Al2Nb in P6/mmm | GGA-PBEsol | density of states within about 0.2 eV of the Fermi level 0.596 states/eV per atom | mean Fermi velocity 4.363 10⁵ m/s
3C-SiC, under +2.4% shear between [001] and [110] | B3LYP | calculated band gap 2.87 eV; vs measured: unstrained SiC (3C, F-43m): band gap 2.3 eV (indirect)
BiTaO4 in I4_1/a, no. 88, at the lattice parameters of BiVO4 | GGA-PBE | hole mass (harmonic mean over directions) 1.440 m_e
CdZn2Se3 in P3m1, no. 156, +1% axial strain in the [11-20] direction | PBE0@PBE | calculated smallest direct gap 2.388 eV
ZrSn3C4 in P-43m, no. 215, +1.5% axial strain in the [001] direction | r²SCAN | mean electron mass 0.40 m_e
Mg4HfSnSi2N8 in P1, no. 1 | GGA-PBE (remark: doubtful: it includes the strain energy of another functional's geometry) | energy of formation -0.93 eV/atom
BaBi2Pb in P4/mmm | r2SCAN+rVV10 | bulk modulus 42 GPa
NbSiC2 in P3m1, no. 156, P3m1 atomic arrangement with 25% mixed pairs | GGA-PBEsol | density of states within about 0.4 eV of the Fermi level 0.346 states/eV per atom | energy relative to the P63mc order -84.80 meV/atom
ordered Ta0.5Nb0.5N in P-6, no. 174 | PET-MAD-S 1.6 (machine-learned potential) | volume 10.8 Å³/atom
VGe3 in Pm-3n, no. 223, +1.5% axial strain in the [111] direction | DFT-LDA (remark: doubtful) | spin polarisation near the Fermi level -36.67 %
ZnS in P6_3mc, no. 186, under +1.12% shear between [1-100] and [0001] | SevenNet-0 (machine-learned potential) | energy relative to the unstrained cell 0.219 meV/atom | shear stress 0.310 GPa
WCrS4 in P-6m2, no. 187, at the lattice parameters of WCrSe4 | DFT-LDA (remark: doubtful) | density of states within about 0.2 eV of the Fermi level 0.144 states/eV per atom
Hf2TiSe6 in R-3 | PBE+D3(BJ) (remark: doubtful) | density of states within about 0.2 eV of the Fermi level 0.136 states/eV per atom
BiSn in Fm-3m, no. 225, ε = +2% along [110], all other strain components zero | RPBE | energy relative to the unstrained cell 2.558 meV/atom | uniaxial stress, positive in tension 1.195 GPa
CoFeB in Ima2, no. 46, -1.6% isotropic strain within the (001) plane | MACE-MPA-0 (machine-learned potential) | energy relative to the unstrained cell 7.100 meV/atom | mean in-plane stress, positive in tension -8.317 GPa
AlSb, +3% isotropic strain within the (001) plane | GGA-PBE | volume 31.1 Å³/atom; vs measured: unstrained AlSb (F-43m): volume 28.86 Å³/atom (diffraction)
Mg3HgZn2O6 in Cm, no. 8 | MACE-MPA-0 (machine-learned potential) | lowest optical phonon at the zone centre (negative if imaginary) 35.59 cm⁻¹
LaFe2P2 in I4/mmm, -1.6% biaxial strain in the (001) plane | GGA-PBE (remark: doubtful) | energy relative to the unstrained cell 6.264 meV/atom
BiSbTe3, ultrathin sheet, uniaxial strain of -0.75% in the sheet plane, transverse to the shortest primitive vector | HSE06@PBE | calculated band gap 1.20 eV
CsLiSnN2 in P-4m2, no. 115, +0.5% isotropic strain within the (001) plane | PBEsol+D3(BJ) | hole mass (harmonic mean over directions) 1.405 m_e | energy relative to the unstrained cell 0.430 meV/atom | mean in-plane stress, positive in tension 0.713 GPa
LiCrRu2 in Fm-3m, no. 225 | PET-MAD-S 1.6 (machine-learned potential) (remark: without LO-TO splitting) | top optical phonon 507 cm-1
ordered AlP0.25As0.5Sb0.25 in P3m1, no. 156 | GGA-PBEsol | lowest optical phonon at the zone centre (negative if imaginary) 44.82 cm⁻¹
MnVAs2Br2 in Pm, no. 6 | GGA-PBEsol | lattice constant a 5.761 Å | lattice constant b 3.449 Å | lattice constant c 6.078 Å | density 5.713 g/cm³ | mean distance to the nearest neighbour 2.438 Å | β of the conventional cell 90.39 °
MgSiO3 in R3c, -2.4% biaxial strain in the (0001) plane | RPBE | mean electron mass 0.46 m_e
HfZr2NbO8 in P2/m | RPBE (remark: doubtful: it includes the strain energy of another functional's geometry) | energy of formation -3.03 eV/atom
YBa2NbO6 in P4/mmm, no. 123 | HSE | calculated band gap 1.44 eV; vs measured: YBa2NbO6 (Fm-3m): band gap 3.8 eV (powder, diffuse reflectance)
YSc5N6 in P-3m1, no. 164, +2.4% isotropic strain within the (0001) plane | PET-OMAD-S (machine-learned potential) | energy relative to the unstrained cell 18.38 meV/atom | mean in-plane stress, positive in tension 10.13 GPa
LiSrMn2F11 in I4/mcm, no. 140 | PBE+U | energy of formation -2.91 eV/atom
PdTe2, ultrathin sheet | LDA+SOC | electron affinity 4.15 eV
ordered W0.75Mo0.25Si2 in C2/m, no. 12, -1.5% axial strain in the [010] direction | GGA-PBEsol | density of states within about 0.4 eV of the Fermi level 0.130 states/eV per atom | energy relative to the unstrained cell 3.852 meV/atom | uniaxial stress, positive in tension -6.041 GPa
InGa2N3 in I-4m2, no. 119, +2% (001) biaxial strain, out-of-plane dimension fixed | GGA-PBEsol | energy relative to the unstrained cell 10.74 meV/atom | mean in-plane stress, positive in tension 6.666 GPa
ordered Ga0.75Al0.25P0.75As0.25 in Cm, no. 8 | GGA-PBEsol | lattice constant a 12.90 Å | lattice constant b 3.891 Å | lattice constant c 6.735 Å | density 4.032 g/cm³ | mean distance to the nearest neighbour 2.365 Å | β of the conventional cell 100.1 °